- Mo<sub>3</sub>WTe<sub>8</sub> (Imm2), [100] axis strained uniaxially by -0.8%: LDA volume per atom 24.3 A^3/atom
- MgTiN2 (I-42d): MACE-MPA-0 (machine-learned potential) bulk modulus B 145 GPa
- BaZrO<sub>3</sub> (I4/mcm): WC (remark: doubtful) hole effective mass (harmonic mean over directions) 1.304 m0
- Mo3Co4Ni5 (P4/mmm), -2.25% uniaxial strain along [110]: r²SCAN N(E) within ~0.4 eV of E<sub>F</sub> 1.236 states/eV per atom, elastic strain energy 5.673 meV per atom, uniaxial normal stress (compression negative) -7.486 GPa
- V<sub>8</sub>Pt (I4/mmm): r²SCAN volume per atom 13.4 A^3/atom
- Ba3Ga4Pb2 (C2/m): vdW-DF (remark: doubtful: it includes the strain energy of another functional's geometry) formation energy -0.54 eV atom⁻¹
- SrCaTi<sub>2</sub>N<sub>4</sub> (P4mm): WC theoretical min. direct gap 0.798 eV
- Pb<sub>2</sub>SnS<sub>3</sub> (Immm): r²SCAN unit-cell parameter a 4.186 Å, b lattice parameter 5.925 Å, unit cell dimension c 12.57 Å, crystal density 6.705 g/cc, average nearest-neighbor distance 2.939 Å
- AgCuHgSnTe<sub>4</sub> (I-4): SevenNet-0 (machine-learned potential) bulk modulus B 40 GPa
- In<sub>2</sub>B<sub>4</sub>P<sub>3</sub>Sb<sub>3</sub> (P3m1): HSE06 theoretical band gap 0.00 eV
- CH4N2S (P21/c): HSE06+D3 theoretical band gap 5.56 eV
- YZr<sub>2</sub>Ge<sub>4</sub> (Immm): PET-OMAD-S (machine-learned potential) volume per atom 19.4 A^3/atom
- InAlPSb (P-4m2), lattice parameters set to InGaPSb values: r²SCAN theoretical min. direct gap 0.683 eV
- Ag<sub>8</sub>Cd (I4/mmm): GFN1-xTB (tight binding) volume per atom 18.8 A^3/atom
- Ni<sub>3</sub>Sn (Pmmn): r²SCAN theoretical band gap 0.00 eV; vs experimental value: Ni3Sn (P63/mmc): band gap = 0 eV (a metal, no gap)
- SrNbPO<sub>2</sub> (P4/mmm): LAK N(E) within ~0.2 eV of E<sub>F</sub> 0.058 states/eV per atom